Calculated properties

In experiments on RbUO3Cl (P21/m), a = 7.36, b = 4.113, c = 8.556 Å (single crystal, 296 K, single-crystal X-ray diffraction, on the paper's own axes). We ran r²SCAN on monoclinic RbUO3Cl [P21/m] (+1% [100] uniaxial strain) and found that its lattice constant a is 7.476 Å, its lattice constant b is 4.114 Å, its lattice constant c is 8.604 Å, its density is 5.279 g/cm³, its mean distance to the nearest neighbour is 2.251 Å and its shortest distance from Rb to its first shell of neighbours is 2.871 Å. When Al6BAs7 [R3m] (+2.25% biaxial strain in the (0001) plane) is calculated with HSE, the lattice constant a is 4.018 Å, the lattice constant c is 67.09 Å, the density is 3.702 g/cm³, the mean distance to the nearest neighbour is 2.397 Å, the shortest distance from Al to its first shell of neighbours is 2.454 Å and the longest distance from Al to its first shell of neighbours is 2.463 Å.